Computed values

crystal & space group & case & method & remark & result & experiment \\
\hline
tetragonal Ba1 O6 Pb1 Ti2 & #123 & - & DFT-PBE & - & volume per atom 12.7 Å³ per atom & - \\
trigonal Hg2 S1 Se1 & #156 & uniaxial strain ∥ [0001]: +2% & vdW-DF & - & lowest q = 0 optical phonon frequency ν$_{opt}$ (minus sign if imaginary) 25.32 cm^-1 & - \\
B19 TiPd & #51 & +4.5% [010] uniaxial strain, lateral dimensions fixed & DFT-PBE & - & average nearest-neighbor distance 2.764 Å; smallest first-neighbour distance of palladium 2.764 Å; largest Pd–ligand distance in the first coordination shell 2.958 Å & - \\
trigonal Hf3 Se4 Te4 Ti1 & #156 & - & PBE+D3(BJ) & - & formation energy -1.04 eV per atom & - \\
Bi1 S3 Sb1 & - & 2D form & DFT-PBE & doubtful & E$_{vac}$ − E$_{VBM}$ 6.13 eV & - \\
tetragonal Ge1 Hf2 O8 Si1 & #82 & (001) biaxial strain, ε = +0.8% & SevenNet-l3i5 (machine-learned potential) & - & volume per atom 10.3 Å³ per atom & - \\
monoclinic S3 Se1 Sn2 & #6 & (100) biaxial strain, ε$_∥$ = +3%, ε$_⊥$ = 0 & PBE+D3(BJ) & - & energy relative to the unstrained structure 17.64 meV/atom; average in-plane stress (tensile positive) 3.979 GPa & - \\
rutile stannic oxide & #136 & (001) biaxial strain, ε = +1% & DFT-PBE & - & energy relative to the unstrained structure 1.780 meV/atom; average in-plane stress (tensile positive) 2.517 GPa & - \\
orthorhombic Cd1 O3 Zn2 & #44 & (001) biaxial strain, ε = -0.75% & PET-MAD-S 1.6 (machine-learned potential) & without LO-TO splitting & highest optical phonon frequency at Γ 545 cm^-1 & - \\
SmCr4Fe2Ga6 & Immm & - & DFT-PBE & - & formation energy -0.11 eV per atom & - \\
CrB-type ZrAl & #63 & - & PET-OMat-S (machine-learned potential) & - & volume per atom 19.7 Å³ per atom & - \\
PbSi4CGe4 & Imm2 & +3% biaxial strain in the (001) plane & DFT (LDA) & - & D(E) averaged from about 0.2 eV below to about 0.2 eV above E$_F$ 0.117 states/eV per atom; energy relative to the unstrained structure 13.67 meV/atom; average in-plane stress (tensile positive) 3.783 GPa & - \\
hexagonal Ag1 Cu1 Eu2 P2 & #187 & - & MACE-MPA-0 (machine-learned potential) & - & lowest q = 0 optical phonon frequency ν$_{opt}$ (minus sign if imaginary) 62.86 cm^-1 & - \\
hexagonal Co2 Ge1 Ni2 Si1 & #187 & - & PET-OMat-S (machine-learned potential) & - & volume per atom 11.3 Å³ per atom & - \\
hexagonal Ga1 In1 S2 & #187 & - & PBE+D3(BJ) & doubtful & average high-frequency dielectric constant 6.923; direction-averaged n(0) 2.631 & - \\
tetragonal Pb2 Se1 Te1 & #115 & - & PW91 & - & calculated bandgap 0.27 eV & PbSe0.5Te0.5 (alloy, Fm-3m): band gap 0.3 eV (300 K, optical gap) \\
ferroelectric LN & - & (0001) biaxial strain, ε = +3% & PET-MAD-S 1.6 (machine-learned potential) & without LO-TO splitting & highest optical phonon frequency at Γ 852 cm^-1 & unstrained LiNbO3 (R-3): highest zone-centre phonon 738 cm⁻¹ (powder, Raman scattering) \\
chromium trichloride & - & 2D form & DFT-PBEsol & - & average nearest-neighbor distance 2.324 Å; height difference Δz between the highest and lowest atoms 2.640 Å; lattice constant a 5.933 Å; average of the 2 shortest interatomic distances from the Cl site 2.324 Å & - \\
GaAlAs2 & P3m1 & P3m1 order with 50% unlike pairs & GFN1-xTB (tight binding) & - & relative energy vs. the P3m1 ordering with 33% heteroatomic pairs -8.073 meV/atom & - \\
hexagonal Br1 In2 Sb1 & #187 & - & PBEsol+D3(BJ) & - & D(E) averaged from about 0.2 eV below to about 0.2 eV above E$_F$ 0.445 states/eV per atom & - \\
Si2CGe & P3m1 & - & DFT (LDA) & - & D(E) averaged from about 0.4 eV below to about 0.4 eV above E$_F$ 0.191 states/eV per atom & - \\
Sc2GeSiO7 & Cm & - & DFT-PBE & - & electron band mass 2.38 m₀ & - \\
zinc-blende boron arsenide & - & (001) biaxial strain, ε = -2.4% & LAK & - & lowest q = 0 optical phonon frequency ν$_{opt}$ (minus sign if imaginary) 726.6 cm^-1 & - \\
C14 ScFe$_2$ & - & alternating spin-up and spin-down (11-20) planes & DFT-PBEsol & - & volume per atom 13.0 Å³ per atom & ScFe2 (Fd-3m): volume 14.53 Å³/atom (diffraction) \\